First-principles data

1. PbVO₃Cl (Pnma, #62), at the r2SCAN+rVV10 geometry: HSE06 with spin-orbit coupling calculated least direct gap 3.28 eV [experimental value: band gap 2.25 eV (powder, diffuse reflectance)]
2. Cs2ZnGe3S8 (P21/c), on the r2SCAN+rVV10 structure: r²SCANh (remark: it relaxed far from the starting structure) calculated least direct gap 3.17 eV